{"compound": "Mg2Zn3O5", "space_group": "Cm", "system": "+1% uniaxial strain along [100]", "method": "SevenNet-l3i5 (machine-learned potential)", "E(ε) − E(0) [meV atom⁻¹]": 0.590, "axial stress under uniaxial loading (tensile positive) [GPa]": 1.537}
{"compound": "HfZr2N3", "space_group": "P-3m1, no. 164", "method": "DFT (PBEsol)", "N(E) within ~0.2 eV of EF [states/eV per atom]": 0.300}
{"compound": "MnFePd3Ni3", "space_group": "Pmmm, no. 47", "system": "uniaxial strain ∥ [010]: +0.8%", "method": "r2SCAN meta-GGA", "average volume per atom [A^3/atom]": 12.9}
{"compound": "ordered Al0.75In0.25P", "space_group": "P-43m, no. 215", "system": "+1% [001] uniaxial strain, lateral dimensions fixed", "method": "GFN1-xTB (tight binding)", "remark": "without LO-TO splitting", "top zone-centre optical mode [cm-1]": 353}
{"compound": "CoVSe4", "space_group": "Cmmm", "system": "at 2.5 GPa", "method": "DFT-LDA", "average volume per atom [A^3/atom]": 17.7}
{"compound": "CaVAsO6", "space_group": "Cm, no. 8", "system": "-1% isotropic strain within the (001) plane", "method": "DFT (PBEsol)", "remark": "doubtful", "CBM effective mass [m₀]": 4.41}
{"compound": "InAlO3", "space_group": "R3c, no. 161", "system": "+1.5% [1-100] uniaxial strain, lateral dimensions fixed", "method": "DFT (PBEsol)", "computed minimum direct energy gap [eV]": 2.300}
{"compound": "CoNiAl2", "space_group": "P4/mmm, no. 123", "system": "16 GPa", "method": "DFT (PBEsol)", "minimum optical phonon frequency ω_min at the Γ point (imaginary modes negative) [cm-1]": 215.0}
{"compound": "Tl3AsSe3", "space_group": "R3m", "method": "WC", "CBM effective mass [m₀]": 0.23}
{"compound": "2H-tin disulfide", "system": "uniaxial strain ∥ [1-100]: +2%", "method": "PBEsol+D3", "remark": "without LO-TO splitting", "top zone-centre optical mode [cm-1]": 333, "measured": "unstrained SnS2 (P-3m1): highest zone-centre phonon 339 cm⁻¹ (single crystal, room-temperature far-infrared reflectivity)"}
{"compound": "3C-SiC", "space_group": "F-43m", "system": "-1% biaxial strain in the (001) plane", "method": "PBE+D3(BJ)", "average volume per atom [A^3/atom]": 10.2, "measured": "unstrained SiC (F-43m): volume 10.35 Å³/atom (diffraction)"}
{"compound": "Ge4SSeTe2", "space_group": "C2/m, no. 12", "system": "1 GPa", "method": "DFT-LDA", "average volume per atom [A^3/atom]": 22.1}
{"compound": "LiScNb2O6", "space_group": "P4/mmm, no. 123", "method": "MACE-MPA-0 (machine-learned potential)", "minimum optical phonon frequency ω_min at the Γ point (imaginary modes negative) [cm-1]": -289.5}
{"compound": "In3P2Sb", "space_group": "Imm2, no. 44", "system": "keeping the In3As2Sb lattice", "method": "DFT (PBEsol)", "average distance from each atom to its closest neighbor [Å]": 2.647, "avg. NN distance at the P site (4 neighbors) [Å]": 2.629}
{"compound": "NbPbSi2Ge4", "space_group": "Pm, no. 6", "method": "DFT-LDA", "N(E) within ~0.4 eV of EF [states/eV per atom]": 0.418}
{"compound": "B2 CoAl", "space_group": "Pm-3m", "system": "-2% biaxial strain in the (001) plane", "method": "DFT (PBEsol)", "N(E) within ~0.2 eV of EF [states/eV per atom]": 0.424, "Fermi velocity averaged over the Fermi surface [10⁵ m/s]": 2.960, "E(ε) − E(0) [meV atom⁻¹]": 9.064, "mean in-plane normal stress in the tension-positive convention [GPa]": -6.019}